Calculated properties

Crystal	Symmetry	Case	Functional	Atomic volume [A^3/atom]	measured
V2TiS5Te	P3m1, trigonal	-	rVV10	19.8	-
W-Co-Pt compound WCoPt	Imm2, orthorhombic	-	PBEsol	13.5	-
strontium mercury indium germanide (SrHgIn2Ge)	I4mm, tetragonal	-	r²SCAN	26.6	-
strontium gold bismuth oxide (Sr2AuBiO6)	C2/m, monoclinic	-0.8% biaxial strain parallel to (010)	MACE-MPA-0+D3(BJ) (machine-learned potential)	15.1	-
lanthanum nickel germanide (LaNiGe)	P-6m2, hexagonal	-	HISS+SOC	21.2	-
CdHgZn3S5	R3m	-	Stillinger-Weber (force field)	21.7	-
Ba3AlO4F	I4/mcm, tetragonal	-	SevenNet-0+D3(BJ) (machine-learned potential)	17.0	-
Cs2K2Cd4As3P	Cm	-	r2SCAN+D3(BJ)-ATM	31.2	-
Ag2GeSiS4	Fmm2, orthorhombic	-	LDA	20.2	-
Zr-Ag-Al compound ZrAgAl	P-6m2, hexagonal	uniaxial strain ∥ [0001]: +1.5%	AM05	18.3	-
Cu2HgGeS3Te	Cm, monoclinic	-	r²SCAN	21.9	-
lithium bismuth fluoride (LiBiF6)	P312, trigonal	-	HSE06	13.6	LiBiF6 (R-3): volume = 13.55 Å³/atom (diffraction)
Cu3TaS2Te2	Cmm2, orthorhombic	-	PBEsol	22.5	-
delafossite AgAlO2	R-3m, rhombohedral	+0.75% biaxial strain parallel to (10-10)	r²SCAN	11.1	unstrained AgAlO2 (P63/mmc): volume = 11.09 Å³/atom (diffraction)
calcium tin sulfide (CaSn2S3)	P-3m1, trigonal	-	r²SCAN	24.4	-
Mo3WN4	P-6m2	-	r²SCAN	10.1	-
Nb-Au compound Nb3Au2	I4/mmm, tetragonal	+2.4% biaxial strain parallel to (001)	r²SCAN	18.2	unstrained Nb3Au2 (I4/mmm): volume = 17.34 Å³/atom (diffraction)
MgGa2SeSTe2	P1, triclinic	-	MACE-MPA-0 (machine-learned potential)	29.1	-
lanthanum titanium aluminum carbide (LaTi2AlC)	P4/mmm, tetragonal	-	HSE06	18.7	-
silver zinc vanadium sulfide (AgZnVS4)	I-4, tetragonal	-	PBEsol	21.8	-
MgCdGe2As4	I-4, tetragonal	external pressure of 2 GPa	PBEsol	24.0	-
CaAg2	Imma	+1.5% biaxial strain in the (010) plane	PBEsol	22.6	unstrained CaAg2 (Imma): volume = 23.05 Å³/atom (diffraction)
Mn-Co-Al compound Mn2CoAl	F-43m, cubic	-	MACE-MPA-0 (machine-learned potential)	11.7	-
B4P2NSb	P-4m2	-	HSE06	11.4	-
Nb-Mn-Ga compound NbMnGa	I4mm, tetragonal	-	PET-OMat-S (machine-learned potential)	14.8	-
Pd-Ni-Al compound PdNi2Al	P4/mmm, tetragonal	uniaxial strain ∥ [001]: -1.5%	EAM (force field)	13.5	-
Y3Sb2S	P-3m1	-	PBEsol	25.7	-
rubidium mercury phosphide (Rb4HgP2)	R-3m, rhombohedral	-	MACE-MPA-0 (machine-learned potential)	40.8	-
Mg-Pt-In compound MgPt2In	P4/mmm, tetragonal	-	HSE06	16.5	-
magnesium zinc oxide (MgZnO2)	P4/mmm, tetragonal	(1+1) SL	optB88-vdW	9.9	-
Ti-Ir-Ni-Al compound Ti3Ir2NiAl3	P-62m, hexagonal	-	BEEF-vdW	15.0	-
AgCuCdGeSeS3	P1	-	r2SCAN+rVV10	21.7	-